How well do first-principles methods describe C26H10F4S4 (P21/c)?

Volume: measured: 11.46 Å³/atom (113 K, diffraction) | calculated: PET-MAD-S 1.6+D3(BJ) (machine-learned potential) 11.33 Å³/atom; rVV10 11.21 Å³/atom; rev-vdW-DF2 11.19 Å³/atom; HSE06+D3(BJ) 11.37 Å³/atom; r2SCAN+D3(BJ) 11.24 Å³/atom